First-principles data

crystal  space group  case  method  remark  result  measured
ZrTi2  P6/mmm  -  DFT-PBEsol  -  lattice constant a 4.653 Å; lattice constant c 2.975 Å; density 5.567 g/cm³; mean distance to the nearest neighbour 2.782 Å; shortest distance between two atoms 2.686 Å  -
Al2SbAs  P-4m2  Sn substituting for Al, 1 in 16  DFT-PBE  -  lattice constant a 4.264 Å; lattice constant c 6.006 Å; mean distance from the doped site to its 4 nearest neighbours 2.802 Å; change in volume per atom 1.938 %  -
GeSiN$_{2}$O  Cm  Ga-for-Si substitution (Ga$_\text{Si}$), 16.7% Ga substitution  DFT-PBE  -  lattice constant a 5.731 Å; lattice constant b 9.273 Å; lattice constant c 5.087 Å; mean distance from the doped site to its 4 nearest neighbours 1.889 Å; change in volume per atom 3.224 %  -
TaP$_{4}$  C2/c  -  DFT-PBEsol  -  lattice constant a 5.350 Å; lattice constant b 11.42 Å; lattice constant c 5.911 Å; density 5.983 g/cm³; mean distance to the nearest neighbour 2.260 Å; β of the conventional cell 110.4 °  -
CsCl-type SiCo  -  -  DFT-PBE  -  lattice constant a 2.785 Å  -
1T-TaSe2  P-3m1  P substituting for Se, under -2.25% of biaxial strain in the (0001) plane, 5.56% P  PBE+D3(BJ)  -  lattice constant a 3.361 Å; lattice constant c 6.170 Å; mean distance from the doped site to its 3 nearest neighbours 2.462 Å; change in volume per atom -0.900 %  -
In4SeS3  Pm  -  DFT-PBE  -  lattice constant a 4.922 Å; lattice constant b 4.044 Å; lattice constant c 10.78 Å; density 4.909 g/cm³; mean distance to the nearest neighbour 2.567 Å; mean distance from Se to its 3 nearest neighbours 2.681 Å  -
ordered InGa0.5Al0.5O3  No. 1  -  DFT-PBEsol  -  lattice constant a 3.127 Å; lattice constant b 6.266 Å; lattice constant c 6.399 Å  -
VZr$_{4}$C$_{5}$  R-3m  -  DFT-PBEsol  -  lattice constant a 3.237 Å; lattice constant c 39.38 Å  -
4H-SiC  -  N-for-C substitution (N$_\text{C}$) (site 2 of 2), 6.25% N substitution  DFT-r2SCAN  -  lattice constant a 3.073 Å; lattice constant c 10.05 Å; mean distance from the doped site to its 4 nearest neighbours 1.919 Å; change in volume per atom -0.527 %  -
2H-CoAgO$_{2}$  P6$_{3}$/mmc  -  DFT-PBE  -  lattice constant a 2.891 Å; lattice constant c 12.43 Å; density 7.339 g/cm³; mean distance to the nearest neighbour 1.980 Å; shortest distance between two atoms 1.922 Å  -
Al$_{7}$P$_{2}$As$_{5}$  R3m  -  DFT-r2SCAN  -  lattice constant a 3.972 Å; lattice constant c 68.11 Å  -
InAu  -  film, in (110) orientation,, ~8 Å thick  DFT-PBEsol  -  lattice constant a 2.922 Å; lattice constant b 5.220 Å; mean distance to the nearest neighbour 2.922 Å; height between the outermost atoms 5.243 Å  -
In2GaTe3  P-3m1  Ge substituting for Ga, 1 in 4  DFT-PBE  -  lattice constant a 4.379 Å; lattice constant c 10.66 Å; mean distance from the doped site to its 6 nearest neighbours 3.019 Å; change in volume per atom -0.113 %  -
rutile GeO$_{2}$  -  Cl-for-O substitution (Cl$_\text{O}$), substitution level 1/16  DFT-PBEsol  -  lattice constant a 4.560 Å; lattice constant c 2.955 Å; mean distance from the doped site to its 3 nearest neighbours 2.283 Å; change in volume per atom 8.532 %  -
GeSi$_{3}$  C2  -  DFT-PBE  -  lattice constant a 9.520 Å; lattice constant b 6.744 Å; lattice constant c 6.740 Å; β of the conventional cell 134.9 °  -
tetrataenite (FeNi)  -  -  DFT-PBE  -  lattice constant a 2.514 Å; lattice constant c 3.576 Å; density 8.416 g/cm³; mean distance to the nearest neighbour 2.514 Å; shortest distance between two atoms 2.514 Å  a = 2.533, c = 3.582 Å (tetrataenite, X-ray diffraction); FeNi (tetrataenite, P4/mmm): density 8.275 g/cm³ (calculated from cell)
KMnP  P4/nmm  under -1.5% of biaxial strain in the (001) plane  DFT-PBE  not the ground state  lattice constant a 3.737 Å; lattice constant c 10.78 Å  unstrained KMnP (P4/nmm): a = 4.235, c = 7.617 Å (diffraction)
TaVC$_{2}$  R-3m  -  DFT-PBE  -  lattice constant a 3.081 Å; lattice constant c 14.89 Å; density 10.41 g/cm³; mean distance to the nearest neighbour 2.153 Å; shortest distance between two atoms 2.137 Å  -
Cd2SSe  Pmn21  -  DFT (LDA)  -  lattice constant a 4.163 Å; lattice constant b 7.225 Å; lattice constant c 6.793 Å  -
Zn$_{17}$Lu$_{2}$  R-3m  -  DFT-PBEsol  -  lattice constant a 8.750 Å; lattice constant c 12.83 Å; density 8.559 g/cm³; mean distance to the nearest neighbour 2.566 Å; mean distance from Lu to its 19 nearest neighbours 3.195 Å  a = 8.922, c = 13.102 Å (diffraction structure determination)
Zn$_{2}$CdO$_{3}$  P6$_{3}$mc  -  DFT-r2SCAN  -  lattice constant a 3.324 Å; lattice constant c 16.52 Å  -
Al4P3As  R3m  Se substituting for As, 1 in 4  DFT-PBE  -  lattice constant a 3.929 Å; lattice constant c 38.45 Å; mean distance from the doped site to its 4 nearest neighbours 2.546 Å; change in volume per atom -0.381 %  -
Mg$_{2}$SSe  P3m1  -  DFT-PBE  -  lattice constant a 4.150 Å; lattice constant c 6.679 Å; density 2.661 g/cm³; mean distance to the nearest neighbour 2.498 Å; shortest distance between two atoms 2.466 Å  -
In$_{6}$Au$_{6}$Zr$_{3}$Hf  Fmm2  -  DFT-PBE  -  lattice constant a 8.617 Å; lattice constant b 8.617 Å; lattice constant c 17.65 Å  -
SnPtSe  P2$_{1}$3  P-for-Sn substitution (P$_\text{Sn}$), substitution level 1/8  DFT-PBE  -  lattice constant a 6.327 Å; mean distance from the doped site to its 4 nearest neighbours 2.450 Å; change in volume per atom -1.829 %  -
AlInP$_{2}$  Cm  -  DFT-r2SCAN  -  lattice constant a 13.32 Å; lattice constant b 4.014 Å; lattice constant c 11.37 Å; β of the conventional cell 115.3 °  -
α-Si$_{3}$N$_{4}$  P31c  O-for-N substitution (O$_\text{N}$) (site 4 of 4), substitution level 1/16  DFT-r2SCAN  -  lattice constant a 7.775 Å; lattice constant c 5.620 Å; mean distance from the doped site to its 3 nearest neighbours 1.801 Å; change in volume per atom 0.651 %  -
CoSBr  -  nanosheet  DFT-PBE  -  lattice constant a 3.402 Å; lattice constant b 4.417 Å; mean distance to the nearest neighbour 2.293 Å; height between the outermost atoms 5.431 Å; mean distance from Co to its 6 nearest neighbours 2.308 Å  -
RuMo$_{7}$N$_{8}$  P-3m1  Nb-for-Mo substitution (Nb$_\text{Mo}$) (site 3 of 4), 4.76% Nb substitution  DFT-PBEsol  -  lattice constant a 2.838 Å; lattice constant c 22.56 Å; mean distance from the doped site to its 6 nearest neighbours 2.210 Å; change in volume per atom 0.319 %  -
Rb$_{3}$Cl$_{2}$Br  P-6m2  Se-for-Br substitution (Se$_\text{Br}$), substitution level 1/4  DFT-PBE  -  lattice constant a 4.655 Å; lattice constant c 12.62 Å; mean distance from the doped site to its 6 nearest neighbours 3.503 Å; change in volume per atom 0.257 %  -
BiZnK  P4/nmm  -  DFT-r2SCAN  -  lattice constant a 4.752 Å; lattice constant c 8.156 Å  -